Simulation summary

Formula, Space group, System, Functional, Remark, Result, experimental value
rhombohedral TaBiBa₂O₆, "R3̄, No. 148", "+2% [0001] uniaxial strain, lateral dimensions fixed", PBE0@PBE, -, calculated min. direct gap 4.496 eV, "TaBiBa2O6 (R-3): band gap = 3.2 eV (film, 40 nm, optical absorption)"
Bi2LuAlO6, P4/mmm, -, LAK, doubtful, orientationally averaged effective hole mass (harmonic average) 0.601 m0, -
cubic SnNi₂Au, "Fm3̄m, No. 225", -, r2SCAN+rVV10, -, calculated energy gap 0.00 eV, -
NaTaS3, C2/m, at 2 GPa, optB88-vdW, doubtful: it includes the strain energy of another functional's geometry, enthalpy with the R3m phase taken as zero -175.6 meV per atom, -
orthorhombic Fe₂Mn, "Cmmm, No. 65", under biaxial strain of +1.5% in the (001) plane, GGA-PBE, -, magnetic moment 1.78 μB per atom, -
clinocervantite (antimony dioxide), -, uniaxial strain ∥ [100]: -1.5%, GGA-PBEsol, -, cell parameter a 11.89 angstrom; length of lattice vector b 4.890 angstrom; c 5.419 angstrom; theoretical density 6.707 g/cc; mean nearest-neighbour distance 2.002 angstrom; shortest bond length from Sb to its first coordination sphere 1.989 angstrom, "SbO2 (C2/c): a = 12.057, b = 4.835, c = 5.384 Å (single crystal, single-crystal X-ray diffraction, on the paper's own axes); unstrained SbO2 (phase not stated): density = 6.695 g/cm³ (specific gravity)"
tetragonal Ga₂CuRu, "P4/mmm, No. 123", external pressure of 6 GPa, GGA-PBE, -, volume per atom 13.4 Å3/atom, -
cryolite-type sodium hexafluoroscandate, -, under biaxial strain of +2% in the (001) plane, GGA-PBEsol, -, longest Sc bond length in the first coordination shell 2.031 angstrom; strain perpendicular to the (001) plane -1.424 %, -
rhombohedral ordered Ga₀.₅Al₁.₅O₃, "R3, No. 146", -, GGA-PBE, -, theoretical density 4.513 g/cc; mean nearest-neighbour distance 1.887 angstrom; cell parameter a 4.872 angstrom; c 13.24 angstrom; average nearest-neighbor distance at the 6-coordinate Ga site 2.025 angstrom, -
titanium(IV) oxide-II, -, "-1.5% equibiaxial strain in (001), other strain components zero", HSEsol, -, calculated energy gap 4.14 eV, "TiO2 (Pbcn): band gap = 3.18 eV (powder, nanostructure, valence-loss EELS and UV-VIS diffuse reflectance)"
tetragonal BiCe₂O₂, "I4/mmm, No. 139", -, SevenNet-0 (machine-learned potential), -, formation energy per atom -2.63 eV/atom, -
AlBAs2, R3m, "+3% uniaxial strain along [0001], other dimensions held", DFT-LDA, without LO-TO splitting, maximum zone-center phonon frequency (no LO-TO splitting) 605 cm^-1, -